DFT results

Mn2ZnN (manganese zinc nitride) in #63 | r2SCAN, harmonic | lowest Γ-point optical phonon frequency (r2SCAN, negative if imaginary): 79 cm-1 | frequency of the top phonon branch at Γ at the r2SCAN level, ignoring LO-TO splitting: 572 cm-1 | lowest wavenumber of the cell-doubling phonons calculated with r2SCAN (negative if imaginary): 44 cm-1 | largest imaginary phonon frequency (r2SCAN, given as negative, 0 if none): 0 cm-1 | upper limit of the r2SCAN phonon spectrum: 656 cm-1 | mode-averaged phonon frequency ω_avg from the r2SCAN meta-GGA: 266 cm-1
magnesium chromate in #63 | a fit to the RPA's screening (on r2SCAN's bands) | screening wave vector: 1.38 Å⁻¹
half-Heusler ZrNiSn in F-43m | DFT (r2SCAN) | V/N: 19.1 Å³/atom [experiment: volume = 18.91 Å³/atom (diffraction)]
(214)-oriented intermetallic Ta5W3 surface in #123 | r2SCAN+rVV10 | surface energy σ: 3.64 J/m^2
Mg2InSbN4 in Pc, temperature: 900, bands: hse06, carriers: electrons, doping: 19 | derived from AMSET without the carriers' screening of phonons (r2SCAN's bands fitted to HSE06's, with spin-orbit coupling), and from the phonons' Boltzmann equation (r2SCAN) | figure of merit zT at 900 K and optimal electron doping, with κl scaled from its 300 K value: 0.0359
intermetallic Zr5Ga4 in #193 | DFT (r2SCAN) | spectral width of the hyperbolic region: 0.00 eV | metric chroma (C*): 7 | CIE L*: 76 | a* value: 4 | b* value: 6 | minimum ħω_p over polarizations: 1.76 eV
rutile tin dioxide in #136 | Boltzmann equation in r2SCAN | fraction of the phonon thermal conductivity carried by interband tunneling at 300 K (r2SCAN BTE): 0.33 % | max-to-min anisotropy ratio of the phonon thermal conductivity at 300 K from r²SCAN BTE calculations: 1.52 | minimum principal component of κph(300 K) from the BTE at the r²SCAN level: 39.25 W/m·K | mean relative phonon linewidth at 300 K (BTE, r2SCAN): 0.67 % | κl,avg at T = 300 K (r²SCAN): 46.1 W/m·K [experiment: thermal conductivity = 0.311 W/(cm K) (ceramic, 315 K, 98 wt% SnO2, bulk density 6.5 g/cm3)]
(001)-oriented MnP-type nickel monosilicide surface in #62, ISPIN = 1 | DFT (r2SCAN) | surface energy σ: 1.91 J/m^2
Cu2ZrSe3 (copper zirconium selenide) in #12 | AMSET without the carriers' screening of phonons (r2SCAN's bands fitted to HSE06's, with spin-orbit coupling) | μn at 600 K from AMSET: 23 cm2/V·s | AMSET power factor at 600 K and optimal electron doping: 13.0 μW/(cm K²) | thermoelectric power from AMSET for 10¹⁹ electrons/cm³ at 600 K: -390 uV/K | zT_max (n-type, 600 K, assumed κ_lat): 0.54 | AMSET electron mobility along the second-best axis at 600 K: 15 cm2/V·s | Fröhlich scattering rate for electrons in the pristine material at 600 K: 98.3 per ps
V3B4 (vanadium boride) in #71 | isotropic Eliashberg theory in r2SCAN | superconducting critical temperature Tc (isotropic Migdal–Eliashberg, r2SCAN, with any spin–orbit coupling correction): 0.0 K
Li4Sn in R-3m, (01-12) surface | DFT (r2SCAN) | work function φ: 2.64 eV
CaMnSi (calcium manganese silicide) in #129 | Boltzmann equation in the hybrid HSE06 (remark: without scattering by spins, k-mesh untested) | max-to-min anisotropy ratio of the phonon thermal conductivity at 300 K from HSE06 BTE calculations: 1.43 | lowest directional lattice thermal conductivity at 300 K from the Boltzmann transport equation with HSE06: 6.82 W/m·K | Tr(κph)/3 at 300 K at the HSE06 level: 8.76 W/m·K
Ba8Rh2H in C2/m, (001) surface | r2SCAN+rVV10 | surface energy σ: 0.32 J/m^2
InSb3Te6 in #160 | HSE06+D3 | V/N: 29.9 Å³/atom
Mg5SeS4 in #87 | r2SCAN+rVV10 | formation energy from the elements: -1.65 eV/atom
Ba4Bi3O10 (barium bismuth oxide) in #139, (110) surface | DFT (r2SCAN) | surface energy σ: 0.50 J/m^2